Within PBEsol+D3(BJ), elpasolite cesium lithium lanthanum chloride in #225 (under an applied pressure of 4 GPa) is found to have a softest optical mode frequency at q = 0 (negative if unstable) of 23.92 cm-1.
Within PBEsol+D3, Sr4Bi2O in I4/mmm is found to have a calculated direct gap Eg,dir of 1.010 eV.
Within optB88-vdW, ZnSnN2 (zinc tin nitride) in #160 is found to have a ΔEf of 0.08 eV/atom.
TiN (titanium mononitride) in #194 was studied in PBE, where its softest optical mode frequency at q = 0 (negative if unstable) equals 232.7 cm-1.
MoN3Ti2 in #164 was studied in LAK (remark: doubtful: it includes the strain energy of another functional's geometry), where its ΔEf equals -1.23 eV/atom.
Within r2SCAN, hcp cadmium metal (under an applied pressure of 4.5 GPa) (remark: doubtful: the cell may not be fully relaxed) is found to have a mean density of states in a window of roughly ±0.2 eV centred on EF of 0.261 states/eV per atom and an average Fermi velocity of 12.00 10⁵ m/s.
GePd4Si3 in #6 was studied in WC (remark: doubtful: it includes the strain energy of another functional's geometry), where its ΔEf equals -0.57 eV/atom.
ZnGeN2 in P3m1 was studied in PBE, where its relative energy vs. the Pna21 polymorph equals 195.1 meV/atom.
tetragonal SrSnO3 in I4/mcm (at 2.5 GPa) was studied in PET-MAD-S 1.6 (machine-learned potential), where its average volume per atom equals 13.1 Å³/atom. When SrSnO3 (Pnma) at ambient pressure is measured, the volume is 13.07 Å³/atom (diffraction).
Ga6P4SbAs in Cm was studied in MACE-MPA-0+D3(BJ) (machine-learned potential), where its bulk modulus B equals 79 GPa.
Within PBE, CoInNi in #194 (under an applied pressure of 12 GPa) is found to have a mean density of states in a window of roughly ±0.2 eV centred on EF of 1.089 states/eV per atom and a spin polarization near EF of -33.43 %.
Within r2SCAN, CNNbV in #156 (+1.5% biaxial strain parallel to (0001)) is found to have a lattice parameter a of 2.983 Å, a cell parameter along the c axis of 5.235 Å, a ρ of 6.990 g/cm³, an average nearest-neighbor distance of 2.133 Å, a shortest C–neighbor distance in the first coordination shell of 2.095 Å and a d_max from C to its first coordination shell of 2.194 Å.